Within GGA-PBEsol, As1 Rh1 Zr1 (space group F-43m) is found to have a volume of 18.3 Å^3/atom.
MnPdO4 (space group Fdd2) was studied in r2SCAN+U, where its volume equals 9.8 Å^3/atom.
B4 Li1 Nb1 (space group Immm) was studied in GGA-PBEsol, where its volume equals 8.8 Å^3/atom.
In experiments on InTeI (P21/c), the volume is 38.96 Å³/atom (diffraction). InTeI (space group P3m1) was studied in r2SCAN+rVV10, where its volume equals 39.6 Å^3/atom.